Simulation summary

LDA run on Sc4FePt (P4/mmm) finished: power reflection coefficient at 589 nm = 49.36 %, real refractive index (589 nm) = 2.575, optical constant k at λ = 589 nm = 2.750, real refractive index (193 nm) = 1.083, optical constant k at λ = 193 nm = 2.247
optB86b-vdW+SOC run on Ba2PtNiSb2 (P-6m2) finished: net magnetic moment μ = 0.04 μB per atom
revTPSS run on ZrSnSe4 (P2/m) (remark: doubtful: it includes the strain energy of another functional's geometry) finished: formation energy per atom = -0.86 eV/atom
r2SCAN run on Cd4SnSe5 (R-3m) finished: formation energy per atom = -0.60 eV/atom
LDA run on Sc4AsS4 (C2/m), +4.5% uniaxial strain along [100], other dimensions held finished: electronic density of states near the Fermi level (within about 0.2 eV) = 0.294 states/eV per atom
PBEsol run on RbNaMgCdBi2 (Pmm2) finished: volume = 33.0 Å^3/atom
PBEsol+DMFT run on Fe2WCSn (P4/mmm) finished: maximum long-time d-shell magnetic moment in the paramagnetic phase = 1.491 μ_B, largest instantaneous d-electron local moment = 2.132 μ_B, mass enhancement factor = 4.030
MEAM (force field) run on L12 TiCo3, +1.5% biaxial strain in the (110) plane finished: strain energy = 5.668 meV/atom, average in-plane stress (σ_xx + σ_yy)/2 (tensile > 0) = 5.079 GPa
r2SCAN run on TiV3Sn2Ge2 (P3m1) (remark: doubtful) finished: formation energy per atom = -0.07 eV/atom
HSE06 run on AgErS2 (R-3m) finished: net magnetic moment μ = 0.75 μB per atom
r2SCAN run on calcium tetraborate (Cmcm), +1.2% biaxial strain in the (001) plane finished: m_h* (harmonic average over directions) = 2.790 mₑ, strain energy = 2.877 meV/atom, average in-plane stress (σ_xx + σ_yy)/2 (tensile > 0) = 5.000 GPa
r2SCAN run on HfPtNi4 (F-43m) finished: volume = 12.5 Å^3/atom
SCAN run on HfZrAl4 (F-43m) finished: power reflection coefficient at 589 nm = 59.33 %, real refractive index (589 nm) = 4.228, optical constant k at λ = 589 nm = 3.774, real refractive index (193 nm) = 1.260, optical constant k at λ = 193 nm = 2.533
PBEsol run on Li3TeS3F (R3m) (remark: doubtful) finished: calculated smallest direct gap = 2.089 eV
r2SCAN run on Mn4Fe2InGa (Pmmm), on the lattice of Mn4Fe2AlGa finished: net magnetic moment μ = 1.77 μB per atom
HSE06+BSE run on 9R-barium metasilicate, -0.75% biaxial strain in the (0001) plane finished: n_BSE(589 nm) = 1.973; vs expt.: unstrained BaSiO3 (P212121): refractive index 1.67
r2SCAN run on AlGaN2 (P3m1) finished: calculated smallest direct gap = 3.243 eV
PBEsol+DMFT run on LiPt4PdSb (P4/mmm) finished: calculated energy band gap = 0.00 eV
PBEsol run on La3Zn2Sn2 (Immm) finished: formation energy per atom = -0.63 eV/atom
PBEsol run on ScF3 (Pm-3m), -3% uniaxial strain along [110], other dimensions held finished: strain energy = 8.470 meV/atom, uniaxial stress (tension positive) = -4.954 GPa
WC+SOC run on Pb2CaNSb (P4/mmm) finished: electronic density of states near the Fermi level (within about 0.2 eV) = 0.360 states/eV per atom
rMS-RPBEl run on Bi2S2Te (I4/mmm) finished: calculated energy band gap = 0.00 eV
optB88-vdW run on SiO2 (P6222), -0.8% uniaxial strain along [0001] finished: volume = 13.8 Å^3/atom; vs expt.: unstrained SiO2 (P6222): volume 13.23 Å³/atom (diffraction)
PBEsol run on Y2Ni2In (Immm) finished: volume = 19.3 Å^3/atom